RPBE run on Al₄B₃P₇ in Cm, #8, biaxially strained by +1% in the (001) plane, cell otherwise fixed finished: computed band gap = 1.02 eV
DFT-PBEsol run on CaMgAgN in F4̄3m, #216 finished: lowest optical phonon at the zone centre (negative if imaginary) = -209.2 cm⁻¹
DFT-PBE run on VNbO₄ in I4̄m2, #119 finished: lattice constant a = 3.885 Å, lattice constant c = 9.845 Å, density = 4.647 g/cm³, mean distance to the nearest neighbour = 1.987 Å, shortest distance from O to its first shell of neighbours = 1.982 Å, longest distance from O to its first shell of neighbours = 2.064 Å
revPBE run on HfB in Fm3̄m, #225, at the lattice parameters of HfC finished: density of states within about 0.2 eV of the Fermi level = 0.498 states/eV per atom, mean Fermi velocity = 7.228 10⁵ m/s
SevenNet-l3i5 (machine-learned potential) run on CaF2-type CoSi₂, biaxial ε∥ = +2%, (001) plane finished: energy relative to the unstrained cell = 3.208 meV/atom, mean in-plane stress, positive in tension = 2.194 GPa
PET-OMat-S (machine-learned potential) run on β-CuCl, biaxial ε∥ = -1%, (0001) plane finished: volume = 19.5 Å³ per atom [experimental value: unstrained CuCl (P63mc): volume = 21.25 Å³/atom (diffraction)]
MACE-MPA-0 (machine-learned potential) run on monoclinic Li₂MnO₃, +1.5% [100] uniaxial strain, lateral dimensions fixed (remark: not the ground state) finished: energy relative to the unstrained cell = 1.675 meV/atom, uniaxial stress, positive in tension = 4.062 GPa
DFT-PBE run on K2NiF4-type Ba₂ZrO₄, uniaxial strain ∥ [110]: +1.5% finished: computed smallest direct gap = 3.192 eV
GFN1-xTB (tight binding) run on SiGe in Imm2, #44, biaxial ε∥ = -1.5%, (100) plane finished: lowest optical phonon at the zone centre (negative if imaginary) = 78.35 cm⁻¹
PBE+U run on Sr₂FeGe₂O₇ in P4̄2₁m, #113 finished: largest spin moment on one atom = 3.710 μB
PBEsol+D3(BJ) run on Cu₂O in Pn3̄m, #224, 6 GPa finished: volume = 12.0 Å³ per atom [experimental value: Cu2O (Pn-3m) at ambient pressure: volume = 12.96 Å³/atom (diffraction)]
DFT (r2SCAN) run on Pd₆GeSi₂ in P6̄2m, #189, +1.5% [112̄0] uniaxial strain, lateral dimensions fixed finished: mean distance to the nearest neighbour = 2.488 Å, shortest distance from Ge to its first shell of neighbours = 2.519 Å, longest distance from Ge to its first shell of neighbours = 2.630 Å
DFT-PBEsol run on Pb₂SnSe₃ in I4/mmm, #139, 4 GPa (remark: doubtful: the gap is so narrow that the bands may be crossed or inverted) finished: computed smallest direct gap = 0.104 eV [experimental value: Pb2SnSe3 (alloy, Fm-3m): band gap = 0.1 eV (film, doped, 2 K, infrared Landau-level magneto-spectroscopy)]
MEAM (force field) run on Fe₆CoNi₅ in P4/mmm, #123, biaxial ε∥ = +2%, (001) plane finished: volume = 11.7 Å³ per atom
SevenNet-l3i5 (machine-learned potential) run on TiHfNb₃Ru₅ in Pm, #6 (remark: without LO-TO splitting) finished: highest zone-center phonon frequency = 203 cm⁻¹
PET-OMat-S (machine-learned potential) run on CdSe, sheet finished: formation energy = -0.41 eV per atom